| crystal | symmetry | case | method | remark | result | experiment |
|---|---|---|---|---|---|---|
| tetragonal CaGdSeS | P4mm | - | HISS | not the ground state | volume 23.6 Å³/atom | - |
| BSb | P42/mnm | +3.6% shear strain between [110] and [001] | HSE06 | - | mean distance to the nearest neighbour 2.237 Å; shortest distance from Sb to its first shell of neighbours 2.228 Å; longest distance from Sb to its first shell of neighbours 2.293 Å | - |
| Ruddlesden-Popper Sr$_2$TiO$_4$ | I4/mmm | - | vdW-DF-cx | - | hole mass (harmonic mean over directions) 1.447 m_e | - |
| Ca2Au4GaGe3 | P-4m2 | - | MS-B86bl | - | density of states within about 0.2 eV of the Fermi level 0.390 states/eV per atom | - |
| RbLiPbF6 | P312 | on the lattice of RbLiGeF6 | HSE06 | - | mean distance to the nearest neighbour 2.058 Å; mean distance from the Pb site to its 6 nearest neighbours 2.052 Å | - |
| tetragonal USbTe | P4/nmm | - | LDA | - | density of states within about 0.2 eV of the Fermi level 2.676 states/eV per atom; spin polarisation near the Fermi level 88.62 %; largest spin moment on one atom 2.199 μB | ordered moment 1.93 μB (tetragonal P4/nmm, single crystal, for U, magnetization) |
| monoclinic BaSbO$_3$ | C2/m | +2.25% uniaxial deformation along [001] | HSE06 | - | theoretical band gap 1.56 eV | unstrained BaSbO3 (breathing-distorted cubic perovskite, Fm-3m): smallest direct gap 2.54 eV (powder, 300 K, diffuse reflectance spectroscopy) |
| cubic PdAu | Pm-3m | - | WC+SOC | - | density of states within about 0.2 eV of the Fermi level 0.774 states/eV per atom; mean Fermi velocity 4.110 10⁵ m/s | - |